First-principles data

HSE predicts that Mn3IrRhS8 in Cm (at 4 GPa) has a volume of 18.0 Å³ per atom.
GGA-PBEsol gives body-centered cubic Ag (+1.2% [001] uniaxial strain) a volume of 16.7 Å³ per atom. Measurements on unstrained Ag (Fm-3m) find a volume of 16.87 Å³/atom (diffraction).
MS-B86bl predicts that MnFe2Si3 in Cmmm has a volume of 13.2 Å³ per atom.
SevenNet-l3i5 (machine-learned potential) predicts that Pt2Si3 in P63/mmc (+3% biaxial strain in the (10-10) plane) has a volume of 16.4 Å³ per atom.
PET-OMat-S (machine-learned potential) predicts that Ga2Se3 in P61 (+1% isotropic strain within the (10-10) plane) has a volume of 26.8 Å³ per atom. In experiments on unstrained Ga2Se3 (Cc), the volume is 24.56 Å³/atom (diffraction).
PET-OMat-S (machine-learned potential) predicts that HfFe4Al8 in I4/mmm (5 GPa) has a volume of 13.5 Å³ per atom.
r2SCAN+rVV10 predicts that Co3Si in P63/mmc (+3% uniaxial strain along [1-100]) has a volume of 10.2 Å³ per atom.
r²SCAN predicts that foordite (SnNb2O6) (-2.4% [100] uniaxial strain) has a volume of 12.9 Å³ per atom. In experiments on unstrained SnNb2O6 (C2/c), the volume is 12.87 Å³/atom (diffraction).
HSE gives LaAuO2 in Pnnm (+0.5% biaxial strain in the (010) plane) a volume of 17.2 Å³ per atom.
GGA-PBEsol gives GeBi2Se4 in R-3m (+1.6% isotropic strain within the (0001) plane) a volume of 24.9 Å³ per atom.
Stillinger-Weber (force field) predicts that ordered HgS0.5Se0.5 in R3m (25% unlike-species pairs, R3m ordering) has a volume of 26.6 Å³ per atom.
PET-OMat-S (machine-learned potential) predicts that Rh4Fe in R-3m (12 GPa) has a volume of 12.8 Å³ per atom.
r²SCAN gives ordered CaS0.5Se0.5 in I-42d a volume of 33.2 Å³ per atom.
MS-B86bl gives MgCaSTe in Amm2 a volume of 27.9 Å³ per atom.
rev-vdW-DF2 gives VNbS2Se2 in P-3m1 a volume of 19.3 Å³ per atom.
GGA-PBEsol gives α-Sr2VO4 in I4/mmm (+1.5% biaxial strain in the (001) plane) a volume of 13.1 Å³ per atom. When unstrained Sr2VO4 (I4/mmm) is measured, the volume is 13.22 Å³/atom (diffraction).